DFT results

According to r2SCAN, RbLuS2 (space group R-3m) has an atomic volume of 26.1 Å³/atom. Experimentally, it has a volume of 26.25 Å³/atom (293 K, diffraction). At the PBE level, Tb2TiB6 (space group P6/mmm) shows an atomic volume of 10.9 Å³/atom.